Computed values

* Y2Bi (I4/mmm): r2SCAN modulus of rigidity 32 GPa, Young's modulus E 79 GPa
* trigonal SrPt6B4 (No. 164): r2SCAN modulus of rigidity 30 GPa, Young's modulus E 85 GPa
* hexagonal Sc5Sb3S (No. 193): r²SCAN+rVV10 modulus of rigidity 56 GPa, Young's modulus E 139 GPa
* chalcopyrite In0.5Ga0.5Sb: r²SCAN+rVV10 modulus of rigidity 28 GPa, Young's modulus E 71 GPa
* orthorhombic Cu2CdSiSe3S (No. 31): r2SCAN modulus of rigidity 27 GPa, Young's modulus E 71 GPa
* tetragonal CaCu2Ge2 (No. 139): r2SCAN modulus of rigidity 46 GPa, Young's modulus E 117 GPa
* orthorhombic Ca2Pd2Bi (No. 71): r²SCAN+rVV10 modulus of rigidity 25 GPa, Young's modulus E 66 GPa
* monoclinic Cu2GaTe3 (No. 9): r2SCAN modulus of rigidity 21 GPa, Young's modulus E 55 GPa
* Pd15MoSe32 (P-1): r2SCAN modulus of rigidity 29 GPa, Young's modulus E 74 GPa
* tetragonal DyHg2Sn (No. 123): r2SCAN modulus of rigidity 29 GPa, Young's modulus E 77 GPa
* orthorhombic chromium antimonate (No. 65): r²SCAN+U modulus of rigidity 119 GPa, Young's modulus E 303 GPa
* AgMnF5 (C2/c): r2SCAN modulus of rigidity 13 GPa, Young's modulus E 35 GPa
* orthorhombic YCu2 (No. 74): r2SCAN modulus of rigidity 18 GPa, Young's modulus E 51 GPa
* Ca2Pd4Al3 (Cmce): r2SCAN modulus of rigidity 34 GPa, Young's modulus E 92 GPa
* μ-phase Ta7Fe6: r2SCAN modulus of rigidity 97 GPa, Young's modulus E 251 GPa; vs experiment: Young's modulus = 257 GPa (nanoindentation)
* monoclinic Pd5S2 (No. 15): r2SCAN modulus of rigidity 26 GPa, Young's modulus E 73 GPa
* orthorhombic Sr2PdSn6 (No. 64): PBEsol modulus of rigidity 27 GPa, Young's modulus E 69 GPa
* orthorhombic HfTi2C (No. 65): r2SCAN modulus of rigidity 76 GPa, Young's modulus E 194 GPa
* orthorhombic La2Ni2Ag (No. 65): r²SCAN+rVV10 modulus of rigidity 19 GPa, Young's modulus E 52 GPa
* tetragonal SrLa2Ta2N6 (No. 139): r2SCAN modulus of rigidity 78 GPa, Young's modulus E 199 GPa
* tetragonal Ga4SnSb2Se (No. 82): r2SCAN modulus of rigidity 31 GPa, Young's modulus E 77 GPa
* trigonal Na3Ba9Pd2 (No. 164): r2SCAN modulus of rigidity 6 GPa, Young's modulus E 15 GPa
* tetragonal Sc2Mo (No. 129): r2SCAN modulus of rigidity 45 GPa, Young's modulus E 115 GPa
* cubic ordered Cd0.75Zn0.25Se (No. 215): r²SCAN+rVV10 modulus of rigidity 17 GPa, Young's modulus E 47 GPa
* bixbyite indium oxide: r2SCAN modulus of rigidity 64 GPa, Young's modulus E 172 GPa; vs experiment: In2O3 (phase not stated): Young's modulus = 160.03 GPa (film, 298 K, crystallised by plasma bombardment at -800 V bias, on glass, 30 nm indentation depth, nanoindentation)
* Al11O15N (P1): r2SCAN modulus of rigidity 128 GPa, Young's modulus E 322 GPa
* cubic PaScTc2 (No. 225): r²SCAN+rVV10 modulus of rigidity 20 GPa, Young's modulus E 57 GPa
* monoclinic Li2HfMoO6 (No. 7): r2SCAN modulus of rigidity 61 GPa, Young's modulus E 148 GPa
* K3V3O8 (P-3m1): r²SCAN+U+rVV10 modulus of rigidity 38 GPa, Young's modulus E 96 GPa
* CaPd3Ga2 (P6/mmm): r2SCAN modulus of rigidity 58 GPa, Young's modulus E 148 GPa
* Pu2Hg3Bi3 (Pmmm): r2SCAN modulus of rigidity 18 GPa, Young's modulus E 49 GPa
* cubic Ba2CaMoO6 (No. 225): r2SCAN modulus of rigidity 68 GPa, Young's modulus E 173 GPa